How well do first-principles methods describe Sr4Mn3Ge3O15 (P63/m)?

Volume: calculated: DFT (r2SCAN) 13.35 Å³/atom; r2SCAN+U 13.41 Å³/atom | experiment: 13.28 Å³/atom (293 K, diffraction)